Computed values

Compound & Symmetry & System & Method & Result & expt. \\
\hline
Li3Sc(BO3)2 & C2 & - & r2SCAN, harmonic & lowest zone-centre optical mode frequency calculated with r2SCAN (negative if imaginary) 67 cm⁻¹; r2SCAN maximum zone-center phonon frequency without the nonanalytic correction 1246 cm⁻¹; lowest cell-doubling phonon frequency (r2SCAN, negative if imaginary) -14 cm⁻¹; highest phonon frequency calculated with r2SCAN 1409 cm⁻¹ & - \\
La2Ni2I & P21/m & - & r2SCAN+rVV10, harmonic & lowest zone-centre optical mode frequency calculated with r2SCAN (negative if imaginary) 24 cm⁻¹; r2SCAN maximum zone-center phonon frequency without the nonanalytic correction 243 cm⁻¹; lowest cell-doubling phonon frequency (r2SCAN, negative if imaginary) 14 cm⁻¹; phonon ω$_{min}$ (r2SCAN, negative if imaginary, else 0) 0 cm⁻¹; highest phonon frequency calculated with r2SCAN 244 cm⁻¹; r²SCAN mean phonon frequency 106 cm⁻¹ & - \\
O6 Te1 W1 & P2$_1$/c & element: Te & r2SCAN, harmonic & lowest zone-centre optical mode frequency calculated with r2SCAN (negative if imaginary) 71 cm⁻¹; r2SCAN maximum zone-center phonon frequency without the nonanalytic correction 982 cm⁻¹; lowest cell-doubling phonon frequency (r2SCAN, negative if imaginary) 56 cm⁻¹; phonon ω$_{min}$ (r2SCAN, negative if imaginary, else 0) 0 cm⁻¹; highest phonon frequency calculated with r2SCAN 990 cm⁻¹; r²SCAN mean phonon frequency 409 cm⁻¹ & - \\
Ba2 I6 Sr1 & I4/mmm & - & r2SCAN+rVV10, harmonic & lowest zone-centre optical mode frequency calculated with r2SCAN (negative if imaginary) 25 cm⁻¹; r2SCAN maximum zone-center phonon frequency without the nonanalytic correction 118 cm⁻¹; lowest cell-doubling phonon frequency (r2SCAN, negative if imaginary) 6 cm⁻¹; phonon ω$_{min}$ (r2SCAN, negative if imaginary, else 0) 0 cm⁻¹; highest phonon frequency calculated with r2SCAN 127 cm⁻¹; r²SCAN mean phonon frequency 69 cm⁻¹ & - \\
F3 Gd2 N1 & P$\bar{4}$m2 & - & harmonic phonons (r2SCAN, with PBEsol's Born charges) & lowest zone-centre optical mode frequency calculated with r2SCAN (negative if imaginary) 99 cm⁻¹; r2SCAN maximum zone-center phonon frequency without the nonanalytic correction 552 cm⁻¹; lowest cell-doubling phonon frequency (r2SCAN, negative if imaginary) 53 cm⁻¹; phonon ω$_{min}$ (r2SCAN, negative if imaginary, else 0) 0 cm⁻¹; highest phonon frequency calculated with r2SCAN 584 cm⁻¹; r²SCAN mean phonon frequency 262 cm⁻¹ & - \\
B2 Mg2 O4 Ti3 & P$\bar{6}$m2 & - & r2SCAN, harmonic & lowest zone-centre optical mode frequency calculated with r2SCAN (negative if imaginary) 124 cm⁻¹; r2SCAN maximum zone-center phonon frequency without the nonanalytic correction 1000 cm⁻¹; lowest cell-doubling phonon frequency (r2SCAN, negative if imaginary) 68 cm⁻¹; phonon ω$_{min}$ (r2SCAN, negative if imaginary, else 0) 0 cm⁻¹; highest phonon frequency calculated with r2SCAN 1022 cm⁻¹; r²SCAN mean phonon frequency 443 cm⁻¹ & - \\
Ca1 Ge2 K2 O12 Te2 & P$\bar{3}$ & - & r2SCAN+rVV10, harmonic & lowest zone-centre optical mode frequency calculated with r2SCAN (negative if imaginary) 62 cm⁻¹; r2SCAN maximum zone-center phonon frequency without the nonanalytic correction 735 cm⁻¹; lowest cell-doubling phonon frequency (r2SCAN, negative if imaginary) 29 cm⁻¹; phonon ω$_{min}$ (r2SCAN, negative if imaginary, else 0) 0 cm⁻¹; highest phonon frequency calculated with r2SCAN 738 cm⁻¹; r²SCAN mean phonon frequency 388 cm⁻¹ & - \\
Hf8Pd7BeSn8 & F-43m & element: Sn & r2SCAN, harmonic & lowest zone-centre optical mode frequency calculated with r2SCAN (negative if imaginary) 77 cm⁻¹; r2SCAN maximum zone-center phonon frequency without the nonanalytic correction 393 cm⁻¹; lowest cell-doubling phonon frequency (r2SCAN, negative if imaginary) 49 cm⁻¹; phonon ω$_{min}$ (r2SCAN, negative if imaginary, else 0) 0 cm⁻¹; highest phonon frequency calculated with r2SCAN 393 cm⁻¹; r²SCAN mean phonon frequency 144 cm⁻¹ & - \\
caustic soda & Pbcm & - & r2SCAN, harmonic & lowest zone-centre optical mode frequency calculated with r2SCAN (negative if imaginary) 116 cm⁻¹; r2SCAN maximum zone-center phonon frequency without the nonanalytic correction 3730 cm⁻¹; lowest cell-doubling phonon frequency (r2SCAN, negative if imaginary) 89 cm⁻¹; phonon ω$_{min}$ (r2SCAN, negative if imaginary, else 0) 0 cm⁻¹; highest phonon frequency calculated with r2SCAN 3744 cm⁻¹; r²SCAN mean phonon frequency 715 cm⁻¹ & - \\
CaRhH3 & Pm-3m & - & r2SCAN, harmonic & lowest zone-centre optical mode frequency calculated with r2SCAN (negative if imaginary) 171 cm⁻¹; r2SCAN maximum zone-center phonon frequency without the nonanalytic correction 1243 cm⁻¹; lowest cell-doubling phonon frequency (r2SCAN, negative if imaginary) 105 cm⁻¹; phonon ω$_{min}$ (r2SCAN, negative if imaginary, else 0) 0 cm⁻¹; highest phonon frequency calculated with r2SCAN 1429 cm⁻¹; r²SCAN mean phonon frequency 630 cm⁻¹ & - \\
H1 Li1 Pt1 & P4/mmm & element: H & r2SCAN, harmonic & lowest zone-centre optical mode frequency calculated with r2SCAN (negative if imaginary) 333 cm⁻¹; r2SCAN maximum zone-center phonon frequency without the nonanalytic correction 1400 cm⁻¹; lowest cell-doubling phonon frequency (r2SCAN, negative if imaginary) 75 cm⁻¹; phonon ω$_{min}$ (r2SCAN, negative if imaginary, else 0) 0 cm⁻¹; highest phonon frequency calculated with r2SCAN 1570 cm⁻¹; r²SCAN mean phonon frequency 491 cm⁻¹ & - \\
Ac1 In3 & Pm$\bar{3}$m & - & r2SCAN, harmonic & lowest zone-centre optical mode frequency calculated with r2SCAN (negative if imaginary) 43 cm⁻¹; r2SCAN maximum zone-center phonon frequency without the nonanalytic correction 122 cm⁻¹; lowest cell-doubling phonon frequency (r2SCAN, negative if imaginary) -20 cm⁻¹; phonon ω$_{min}$ (r2SCAN, negative if imaginary, else 0) -20 cm⁻¹; highest phonon frequency calculated with r2SCAN 129 cm⁻¹ & - \\
Ca1 Hg2 Li1 & Fm$\bar{3}$m & - & r2SCAN, harmonic & lowest zone-centre optical mode frequency calculated with r2SCAN (negative if imaginary) 53 cm⁻¹; r2SCAN maximum zone-center phonon frequency without the nonanalytic correction 233 cm⁻¹; lowest cell-doubling phonon frequency (r2SCAN, negative if imaginary) -16 cm⁻¹; phonon ω$_{min}$ (r2SCAN, negative if imaginary, else 0) -16 cm⁻¹; highest phonon frequency calculated with r2SCAN 235 cm⁻¹ & - \\
xenotime YPO4 & I41/amd & - & r2SCAN, harmonic & lowest zone-centre optical mode frequency calculated with r2SCAN (negative if imaginary) 116 cm⁻¹; r2SCAN maximum zone-center phonon frequency without the nonanalytic correction 1057 cm⁻¹; lowest cell-doubling phonon frequency (r2SCAN, negative if imaginary) 71 cm⁻¹; phonon ω$_{min}$ (r2SCAN, negative if imaginary, else 0) 0 cm⁻¹; highest phonon frequency calculated with r2SCAN 1184 cm⁻¹; r²SCAN mean phonon frequency 485 cm⁻¹ & highest zone-centre phonon = 1056 cm⁻¹ (295 K, micro-Raman) \\
ordered Cd$_{0.5}$Zn$_{0.5}$Te & P$\bar{4}$m2 & element: Te & r2SCAN, harmonic & lowest zone-centre optical mode frequency calculated with r2SCAN (negative if imaginary) 45 cm⁻¹; r2SCAN maximum zone-center phonon frequency without the nonanalytic correction 168 cm⁻¹; lowest cell-doubling phonon frequency (r2SCAN, negative if imaginary) 32 cm⁻¹; phonon ω$_{min}$ (r2SCAN, negative if imaginary, else 0) 0 cm⁻¹; highest phonon frequency calculated with r2SCAN 187 cm⁻¹; r²SCAN mean phonon frequency 112 cm⁻¹ & - \\
Hf2 In1 Tc1 & P4/mmm & - & r2SCAN, harmonic & lowest zone-centre optical mode frequency calculated with r2SCAN (negative if imaginary) 92 cm⁻¹; r2SCAN maximum zone-center phonon frequency without the nonanalytic correction 176 cm⁻¹; lowest cell-doubling phonon frequency (r2SCAN, negative if imaginary) 54 cm⁻¹; phonon ω$_{min}$ (r2SCAN, negative if imaginary, else 0) 0 cm⁻¹; highest phonon frequency calculated with r2SCAN 227 cm⁻¹; r²SCAN mean phonon frequency 136 cm⁻¹ & - \\
sodium phosphate dibasic & Pmn2$_1$ & - & r2SCAN, harmonic & lowest zone-centre optical mode frequency calculated with r2SCAN (negative if imaginary) 84 cm⁻¹; r2SCAN maximum zone-center phonon frequency without the nonanalytic correction 3046 cm⁻¹; lowest cell-doubling phonon frequency (r2SCAN, negative if imaginary) 12 cm⁻¹; phonon ω$_{min}$ (r2SCAN, negative if imaginary, else 0) 0 cm⁻¹; highest phonon frequency calculated with r2SCAN 3125 cm⁻¹; r²SCAN mean phonon frequency 577 cm⁻¹ & - \\
KNaRhH5 & Pmmm & - & r2SCAN, harmonic & lowest zone-centre optical mode frequency calculated with r2SCAN (negative if imaginary) -472 cm⁻¹; r2SCAN maximum zone-center phonon frequency without the nonanalytic correction 1893 cm⁻¹; lowest cell-doubling phonon frequency (r2SCAN, negative if imaginary) -475 cm⁻¹; phonon ω$_{min}$ (r2SCAN, negative if imaginary, else 0) -475 cm⁻¹; highest phonon frequency calculated with r2SCAN 2236 cm⁻¹ & - \\
Gd1 H6 Mn1 Os1 & F$\bar{4}$3m & element: H & r2SCAN, harmonic & lowest zone-centre optical mode frequency calculated with r2SCAN (negative if imaginary) 82 cm⁻¹; r2SCAN maximum zone-center phonon frequency without the nonanalytic correction 1920 cm⁻¹; lowest cell-doubling phonon frequency (r2SCAN, negative if imaginary) 43 cm⁻¹; phonon ω$_{min}$ (r2SCAN, negative if imaginary, else 0) 0 cm⁻¹; highest phonon frequency calculated with r2SCAN 1920 cm⁻¹; r²SCAN mean phonon frequency 714 cm⁻¹ & - \\